Computed values

| Compound | Symmetry | Case | lab value | Functional | Remark | Atomic volume [A^3/atom] |
|---|---|---|---|---|---|---|
| Na2PtI4Br2 | P-1 | - | - | PET-MAD-S 1.6+D3(BJ) (machine-learned potential) | - | 31.9 |
| C40 CrSi2 | P6222 | +4.5% uniaxial strain along [11-20] | unstrained CrSi2 (P6422): volume 12.02 Å³/atom (diffraction) | DFT (PBEsol) | - | 11.9 |
| Hf$_{5}$Cd | P4/mmm | +2% uniaxial strain along [100] | - | TM | - | 21.6 |
| Li2PdGa | F-43m | - | - | rSCAN | - | 13.8 |
| ordered RuOI$_{0.5}$Br$_{1.5}$ | P1 | - | - | r2SCAN+rVV10 | - | 21.5 |
| ordered In$_{0.25}$Al$_{0.75}$P$_{0.75}$As$_{0.25}$ | P3m1 | - | - | DFT (PBEsol) | - | 22.2 |
| NaAlP$_{2}$SeS$_{5}$ | P1 | - | - | PET-MAD-S 1.6+D3(BJ) (machine-learned potential) | - | 21.3 |
| AgMnInS$_{3}$ | P1 | - | - | hybrid DFT (HSE06) | - | 24.0 |
| RbScO$_{2}$ | P6$_{3}$/mmc | -1% uniaxial strain along [1-100] | unstrained RbScO2 (P63/mmc): volume 14.63 Å³/atom (diffraction) | CAM-B3LYP | - | 14.6 |
| ZrSSe | P2$_{1}$/m | - | - | DFT (LDA) | - | 22.6 |
| Cs$_{2}$KLaCl$_{6}$ | Fm-3m | - | - | DFT (r2SCAN) | - | 37.8 |
| ordered AgAlSe$_{1.5}$S$_{0.5}$ | C2 | - | - | MS2 | doubtful: this method may have relaxed the cell to another structure than the given one | 23.2 |
| ordered In$_{0.5}$Ga$_{0.5}$F$_{3}$ | R-3 | - | - | DFT (PBEsol) | - | 13.3 |
| Hg4SSeTe2 | P3m1 | - | - | r2SCAN+SOC | - | 31.2 |
| MgSc$_{2}$Ag | Fm-3m | - | - | DFT (PBEsol) | - | 20.7 |
| Rb$_{2}$TeBr$_{4}$I$_{2}$ | C2/m | - | - | DFT (r2SCAN) | - | 39.3 |